DFT results

- In5GaAs6 in Cm, +1.2% biaxial strain in the (001) plane: HSE06 (remark: doubtful: the step to a band edge, which was taken from another method's bands, may not hold here) calculated lowest direct band-gap energy E_dir 0.224 eV
- BaCaO6Zr2 in P4/mmm, fixed SrCaZr2O6 cell: RPBE calculated lowest direct band-gap energy E_dir 3.603 eV
- SnGeSe2, sheet, +3% biaxial strain in its plane: LDA calculated lowest direct band-gap energy E_dir 1.075 eV
- rock-salt potassium iodide: GW (G0W0 from PBE) calculated lowest direct band-gap energy E_dir 6.164 eV; vs experiment: band gap 6.34 eV
- I6Pb2Sn in P-3m1: HSE06@PBE calculated lowest direct band-gap energy E_dir 2.516 eV
- O2RbSc in R-3m: LDA calculated lowest direct band-gap energy E_dir 3.523 eV
- Pb2TiSiO6 in P4/mmm, at 2.5 GPa: WC calculated lowest direct band-gap energy E_dir 1.474 eV
- Rb2S3 in Cmc21, +1% biaxial strain in the (100) plane: HSE06@PBE calculated lowest direct band-gap energy E_dir 2.400 eV
- monoclinic zirconium dioxide in P21/c: HSE06@PBE calculated lowest direct band-gap energy E_dir 5.617 eV; vs experiment: smallest direct gap 5.3 eV (monoclinic, electron energy loss spectroscopy)
- Bi2Se2Te, two-dimensional (2D) nanosheet: r2SCAN calculated lowest direct band-gap energy E_dir 1.722 eV
- HfO8Sn3 in I-42m, fixed HfZr3O8 cell: HSE06 calculated lowest direct band-gap energy E_dir 3.597 eV
- CdMg3S3Te in P3m1, (0001) biaxial strain, ε = +2%: WC calculated lowest direct band-gap energy E_dir 1.015 eV
- InGaO3 in I4/mcm, at 9 GPa: mBJ calculated lowest direct band-gap energy E_dir 2.154 eV; vs experiment: InGaO3 (β-Ga2O3 type, C2/m) at ambient pressure: band gap 3.3 eV (approximate)
- Br6Cs2PbSn in Fm-3m, +1.6% [001] uniaxial strain: HSE06@PBE calculated lowest direct band-gap energy E_dir 1.476 eV
- cooperite (platinum(II) sulfide), (001) biaxial strain, ε = -1%: LDA calculated lowest direct band-gap energy E_dir 0.391 eV; vs experiment: PtS (tetragonal, B17, P42/mmc): band gap 0.64 eV (polycrystal, thermal gap, p-type)
- Bi2SeTe2, sheet: PBE calculated lowest direct band-gap energy E_dir 1.197 eV
- InF3 in Pnma: HSE06@PBE calculated lowest direct band-gap energy E_dir 5.410 eV; vs experiment: InF3 (R-3c): band gap 8.2 eV
- BN in F-43m, +2.4% uniaxial strain along [110], other dimensions held: GW (G0W0 from PBE) calculated lowest direct band-gap energy E_dir 10.44 eV; vs experiment: BN (hexagonal (h-BN), P63/mmc): smallest direct gap 6.4 eV (film, 300 K, photocurrent spectroscopy)
- HfO8TiZr2 in Pm: HSE06 calculated lowest direct band-gap energy E_dir 3.978 eV
- Al5As2PSb2 in Cm, fixed Ga5PAs2Sb2 cell: PBE+D3(BJ) calculated lowest direct band-gap energy E_dir 0.927 eV
- TiO2 (titanium dioxide) in P63/mmc: PBE calculated lowest direct band-gap energy E_dir 3.372 eV; vs experiment: TiO2 (anatase, I41/amd): smallest direct gap 3.98 eV (experiment quoted from earlier work)
- KBr (potassium bromide) in F-43m: r2SCAN0 calculated lowest direct band-gap energy E_dir 6.480 eV; vs experiment: KBr (NaCl structure, Fm-3m): band gap 7.5 eV (approximate value)
- BiS3Sb, two-dimensional (2D) nanosheet: WC calculated lowest direct band-gap energy E_dir 1.201 eV
- Ca2AlTaO6 in P4/mmm, on the lattice of Pb2AlTaO6: revTPSS calculated lowest direct band-gap energy E_dir 2.275 eV